MACE-MPA-0 (machine-learned potential) run on MnPt3O8 (space group No. 12) finished: Voigt–Reuss–Hill shear modulus = 71.59 GPa, Hill-averaged Young's modulus = 183.1 GPa
MACE-MPA-0 (machine-learned potential) run on Zr2V3Ni (space group No. 166) finished: Voigt–Reuss–Hill shear modulus = 35.46 GPa, Hill-averaged Young's modulus = 97.19 GPa, C11 = 171.0 GPa, C12 = 119.0 GPa, C13 = 86.86 GPa, C33 = 196.6 GPa
MACE-MPA-0 (machine-learned potential) run on ordered Zn0.8Hg0.2S (space group No. 119) finished: Voigt–Reuss–Hill shear modulus = 26.98 GPa, Hill-averaged Young's modulus = 71.20 GPa, C11 = 110.5 GPa, C12 = 28.77 GPa, C13 = 56.02 GPa, C33 = 89.50 GPa
PBE run on wurtzite InP (space group P63mc) finished: Voigt–Reuss–Hill shear modulus = 31.33 GPa, Hill-averaged Young's modulus = 80.07 GPa, C11 = 105.4 GPa, C12 = 42.65 GPa, C13 = 30.93 GPa [lab value: InP (F-43m): shear modulus = 34.3 GPa (isotropic average of measured elastic constants), Young's modulus = 95 GPa (polycrystal)]
vdW-DF-cx+U run on ceria (CeO2) finished: Voigt–Reuss–Hill shear modulus = 81.70 GPa, Hill-averaged Young's modulus = 215.3 GPa, C11 = 360.4 GPa, C12 = 115.0 GPa, C44 = 61.89 GPa [lab value: shear modulus = 82.7 GPa (cubic fluorite, ceramic, ultrasonic shear sound speed and XRD density), Young's modulus = 200 GPa (ceramic, 297 K), C11 = 403 GPa (fluorite, single crystal, 298 K), C12 = 105 GPa (fluorite, single crystal, 298 K), C44 = 60 GPa (fluorite, single crystal, 298 K)]
MACE-MPA-0 (machine-learned potential) run on CsSr2AsCl2 (space group P-6m2) finished: Voigt–Reuss–Hill shear modulus = 9.95 GPa, Hill-averaged Young's modulus = 25.33 GPa, C11 = 39.70 GPa, C12 = 18.82 GPa, C13 = 6.40 GPa, C33 = 30.11 GPa
LDA run on Ge2SeTe (space group P4/mmm) finished: Voigt–Reuss–Hill shear modulus = 49.95 GPa, Hill-averaged Young's modulus = 118.7 GPa, C11 = 129.0 GPa, C12 = 61.28 GPa, C13 = 1.25 GPa, C33 = 185.1 GPa
MACE-MPA-0 (machine-learned potential) run on Hf2VCo (space group P4/mmm) finished: Voigt–Reuss–Hill shear modulus = 56.49 GPa, Hill-averaged Young's modulus = 146.6 GPa, C11 = 199.4 GPa, C12 = 81.51 GPa, C13 = 75.91 GPa, C33 = 221.6 GPa
PET-OMat-S+D3(BJ) (machine-learned potential) run on Sc3InGa2N6 (space group No. 156) finished: Voigt–Reuss–Hill shear modulus = 101.0 GPa, Hill-averaged Young's modulus = 259.4 GPa, C11 = 373.4 GPa, C12 = 137.5 GPa, C13 = 98.31 GPa, C33 = 383.2 GPa
SevenNet-l3i5 (machine-learned potential) run on ZrTiO2 (space group P-6) finished: Voigt–Reuss–Hill shear modulus = 83.60 GPa, Hill-averaged Young's modulus = 220.1 GPa, C11 = 280.7 GPa, C12 = 169.5 GPa, C13 = 131.2 GPa, C33 = 381.1 GPa
SevenNet-l3i5 (machine-learned potential) run on B2 ScCd (space group No. 221) finished: Voigt–Reuss–Hill shear modulus = 17.61 GPa, Hill-averaged Young's modulus = 48.17 GPa, C11 = 72.04 GPa, C12 = 55.08 GPa, C44 = 28.59 GPa, Hill-averaged Poisson ratio = 0.368
PET-OMAD-S (machine-learned potential) run on SnSi3CGe3 (space group No. 25) finished: Voigt–Reuss–Hill shear modulus = 42.82 GPa, Hill-averaged Young's modulus = 109.8 GPa, Hill-averaged Poisson ratio = 0.283, Vickers hardness predicted by an empirical model = 6.465 GPa, polycrystalline longitudinal sound velocity = 5.481 km/s, polycrystalline transverse sound velocity = 3.017 km/s
GFN1-xTB (tight binding) run on Ga5Al3P4As4 (space group Cm) finished: Voigt–Reuss–Hill shear modulus = 32.20 GPa, Hill-averaged Young's modulus = 81.57 GPa, Hill-averaged Poisson ratio = 0.267, Vickers hardness predicted by an empirical model = 4.862 GPa, polycrystalline longitudinal sound velocity = 5.067 km/s, polycrystalline transverse sound velocity = 2.858 km/s
MACE-MPA-0 (machine-learned potential) run on ordered MgGe0.5Si0.5N2 (space group No. 7) finished: Voigt–Reuss–Hill shear modulus = 92.41 GPa, Hill-averaged Young's modulus = 231.5 GPa, Hill-averaged Poisson ratio = 0.252, polycrystalline longitudinal sound velocity = 8.682 km/s, polycrystalline transverse sound velocity = 4.996 km/s, elastic-constant Debye temperature TD = 731.5 K
MACE-MPA-0 (machine-learned potential) run on Ge7S3Se4 (space group No. 160), ordered R3m structure with 29% unlike-atom pairs finished: Voigt–Reuss–Hill shear modulus = 17.09 GPa, Hill-averaged Young's modulus = 44.54 GPa, C11 = 84.21 GPa, C12 = 28.26 GPa, C13 = 29.67 GPa, C33 = 34.11 GPa
PBE run on ordered SnSe0.5Te0.5 (space group No. 166) finished: Voigt–Reuss–Hill shear modulus = 28.46 GPa, Hill-averaged Young's modulus = 70.44 GPa, C11 = 80.99 GPa, C12 = 21.37 GPa, C13 = 32.74 GPa, C33 = 66.78 GPa